Simulation summary

| crystal | symmetry | system | lab value | functional | remark | result |
|---|---|---|---|---|---|---|
| ordered LaSn0.25Ge0.75 | Cm | - | - | hybrid DFT (HSE06) | - | mean atomic volume 28.2 A^3/atom |
| PbCaF6 | R-3 | - | - | SevenNet-0 (machine-learned potential) | doubtful: it relaxed to a cell whose proportions differ from the given one's by over 8% | bulk elastic modulus 15 GPa |
| ordered SrS0.5Se0.5 | R3m | - | - | hybrid DFT (HSE06) | - | calculated smallest valence-to-conduction band gap at the same k-point 3.761 eV |
| Be3Ca | P63/mmc | - | - | DFT (r2SCAN) | doubtful: the cell and its end members may not have kept one structure | mixing energy relative to Be and Ca in the P63/mmc structure 220.8 meV atom⁻¹ |
| AlZn2SrSi | Imm2 | - | - | DFT (r2SCAN) | - | mean atomic volume 19.5 A^3/atom |
| ZnAsTe | Pmn21 | - | - | DFT (PBEsol) | - | mean atomic volume 22.8 A^3/atom |
| Cu2PtNb | P4/mmm | - | - | BLYP | - | density of states within about 0.2 eV of the Fermi energy 1.242 states/eV per atom; mean Fermi velocity ⟨v_F⟩ 2.981 10⁵ m/s |
| Sn2Pb3CdS6 | Pm | P = 3 GPa | - | BLYP | - | mean atomic volume 26.2 A^3/atom |
| HgNaKTe2 | I-4m2 | - | - | DFT (PBEsol) | - | mean atomic volume 32.3 A^3/atom |
| MnNiCaGe2 | I-4m2 | - | - | mBEEF | - | net magnetic moment μ 0.69 μB per atom |
| InTe | P-6m2 | - | InTe (Fm-3m): volume = 29.22 Å³/atom (diffraction) | PET-OMAD-S+D3(BJ) (machine-learned potential) | - | mean atomic volume 32.7 A^3/atom |
| rhombohedral GaLaO3 | R-3c | -3% axial strain in the [0001] direction | unstrained GaLaO3 (Pnma): band gap = 4.4 eV | LMBJ | - | calculated smallest valence-to-conduction band gap at the same k-point 4.536 eV |